Task: estimate the r2SCAN meta-GGA result for Ir5 Ti6 V1 (Cmmm, #65).
Answer: shear elastic modulus 88 GPa and Young's modulus (Y) 233 GPa

Q: What does r2SCAN meta-GGA give for Ge4 Ni3 Rh1 (P2_1/m, #11)?
A: The compression modulus is 157 GPa.

Q: What does r2SCAN meta-GGA give for Na2ZnSi2O6 (Fdd2)?
A: The cell volume per atom is 13 Å3/atom.
In the lab, Na2ZnSi2O6 (Fdd2) shows a volume of 12.87 Å³/atom (diffraction).

Q: What does r2SCAN meta-GGA give for ordered Cu2Sn0.5Ge0.5 (P-6m2, #187)?
A: The formation enthalpy is 0.2 eV atom⁻¹.